Simulation summary

compound; symmetry; case; theory; remark; result; lab value
rhombohedral IGZO; R3m; at 5 GPa; DFT (r2SCAN); -; "min. optical phonon freq. at Γ (imag. as negative) 88.90 cm^-1; lattice thermal conductivity (κxx + κyy + κzz)/3 at room temperature 25.42 W/(m·K); κL (⊥ c, 300 K) 29.13 W/(m·K); lattice thermal conductivity parallel to c (300 K) 17.99 W/(m·K); direction-averaged lattice contribution to the thermal conductivity at room temperature with every element isotopically pure 26.09 W/(m·K)"; -
monoclinic FePt2; C2/m; -; AM05; -; "DOS within ~0.4 eV of EF 0.867 states/eV per atom; spin polarization near the Fermi level -14.56 %; largest local magnetic moment (spin contribution) 2.922 μB"; -
orthorhombic AlCdInO4; Imma; -; MACE-MPA-0 (machine-learned potential); -; "Hill-averaged shear modulus GH 56.22 GPa; isotropic Young's modulus in the Voigt–Reuss–Hill (VRH) scheme 148.9 GPa; maximum zone-centre vibrational frequency of the computational cell 628.0 cm^-1; energy of mixing ΔE_mix (reference states: CdAl2O4 and CdIn2O4, both in space group Fd-3m) 32.95 meV per atom; Voigt-Reuss-Hill Poisson ratio ν_VRH 0.325; speed of sound (longitudinal, polycrystalline) 5.996 km/s"; -
AgSnSb; F-43m; -; DFT (r2SCAN); without LO-TO splitting; top zone-centre optical mode 104 cm^-1; -
hexagonal Mo3N5Ta2; P-6m2; -; DFT (r2SCAN); -; "ab-plane electron-phonon resistivity at room temperature 57.00 μΩ cm; phonon-induced electrical resistivity in the c direction at room temperature 57.18 μΩ cm; electron-phonon coupling constant λ 1.276; electron mean free path (EMFP) at room temperature 2.283 nm"; -
Ba2PbF6; Immm; +0.8% biaxial strain in the (010) plane; DD-RSH-CAM; -; calculated band gap Eg 8.82 eV; -
hexagonal AsCMoTi; P63mc; -; PET-MAD-S 1.6 (machine-learned potential); -; atomic volume 13.2 Å3/atom; -
wurtzite GaN; P63mc; +2.25% shear strain between [1-100] and [11-20]; GFN1-xTB (tight binding); without LO-TO splitting; top zone-centre optical mode 461 cm^-1; unstrained GaN (P63mc): highest zone-centre phonon = 692 cm⁻¹ (300 K, inelastic x-ray scattering)
orthorhombic Hf3N4Nb; Pmm2; -; DFT (r2SCAN); -; E_f -1.44 eV/atom; -
rhombohedral B2NaNbO6; R-3; -; N12; -; "elastic constant C33 67.54 GPa; elastic constant C44 13.21 GPa; Voigt-Reuss-Hill Poisson ratio ν_VRH 0.228"; -
hexagonal In2Pt3Sr; P6/mmm; -; PET-MAD-S 1.6 (machine-learned potential); -; K0 111 GPa; -
monoclinic BrClGeH2O2Sr; Cm; -; MACE-MPA-0 (machine-learned potential); without LO-TO splitting; top zone-centre optical mode 3569 cm^-1; -
monoclinic GaInS2Se; Cm; +2.25% biaxial strain in the (001) plane, other dimensions held; DFT (r2SCAN); -; "E_strain 6.047 meV per atom; mean biaxial stress (tension positive) 1.621 GPa"; -
trigonal BaO6PbW; P312; at 2 GPa; TASK; -; calculated minimum vertical band gap 2.194 eV; -
hexagonal CePPd; P63/mmc; -; DFT (r2SCAN); -; atomic volume 20.3 Å3/atom; -
monoclinic AsCo2S2Sb; P21; +3% uniaxial strain along [001], other dimensions held; DFT-PBEsol; -; min. optical phonon freq. at Γ (imag. as negative) 120.2 cm^-1; -